DFT results

trigonal Ge11Sn (P31m) | DFT-r2SCAN | lattice constant a 7.021 Å | lattice constant c 6.681 Å
trigonal AsB3P2 (P3m1) | DFT-HSE06 (remark: doubtful: it includes the strain energy of another functional's geometry) | formation energy -0.35 eV/atom
rhombohedral PdSe2Sn (R-3m), (11-20) slab, d_slab = 7.9 Å | r²SCAN+SOC | work function 4.61 eV
tetragonal Cu2HgSnTe4 (I-42m), Mn-for-Cu substitution, 1-in-8 replacement | HSE12 | net spin moment of the cell 4.001 μB | largest spin moment on one atom 4.459 μB
monoclinic Cu10Ga13Sc2Si (Cm) | DFT-r2SCAN | density of states within about 0.4 eV of the Fermi level 0.247 states/eV per atom
tetragonal Cd3Mg2S4Te (I-4m2) | DFT-PBEsol | elastic constant C13 47.94 GPa | elastic constant C33 59.39 GPa | elastic constant C44 22.67 GPa | Poisson's ratio (Hill average) 0.364
paratellurite (tellurium(IV) oxide), (101) slab, d_slab = 4.1 Å | HISS | theoretical band gap 3.68 eV; vs measured: bulk TeO2 (P41212): band gap = 3.58 eV (powder, 295 K, diffuse reflectance)
rhombohedral La2O6RuSr (R-3), neutral Sr-on-La antisite defect, supercell size: 30 atoms | DFT-HSE06 | mean outward shift of the defect site's first shell of neighbours 0.099 Å | largest shift of a host atom 0.135 Å
tetragonal Al2InS8Sr2V (P-42m) | DFT-PBEsol (remark: doubtful: the gap is so narrow that the bands may be inverted) | mean electron effective mass 1.54 m_e
Sb2AsS2 (C2/m), Mn substituting for Sb (3-fold site), 1 in 12 | DFT (LDA) (remark: doubtful: it includes the strain energy of another functional's geometry) | substitution energy 1.47 eV
Mg4Au5Al (P4/mmm) | DFT-r2SCAN | volume 17.2 Å³/atom
tetragonal Ag2Pd (I4/mmm), (001) slab, d_slab = 17.8 Å | WC | surface energy 1.28 J/m2
TiVO3 (R-3), Zr substituting for Ti, 1 in 8 | LC-ωPBE | theoretical widest gap near the Fermi level 7.502 eV | theoretical gap between filled and empty levels 7.502 eV | net spin moment of the cell 0.000 μB | largest spin moment on one atom 2.363 μB
hexagonal B6MoZr2 (P6/mmm), Ti-for-Zr substitution, 1-in-12 replacement | DFT (LDA) | density of states within about 0.4 eV of the Fermi level 0.372 states/eV per atom | spin polarisation near the Fermi level 0.11 % | largest spin moment on one atom 0.018 μB
hexagonal Nb3S4 (P63/m), Gd-for-Nb substitution, 1-in-12 replacement | DFT-PBEsol | substitution energy -0.90 eV
orthorhombic PdSi2 (Pnnm) | HISS | volume 15.5 Å³/atom